orthorhombic RbNa$_{2}$P (Pmmn) | r²SCAN0 | calculated band gap 1.69 eV
MnP-type NiSi (Pnma) | TPSS | calculated band gap 0.00 eV; vs observed: band gap = 0 eV (a metal, no gap)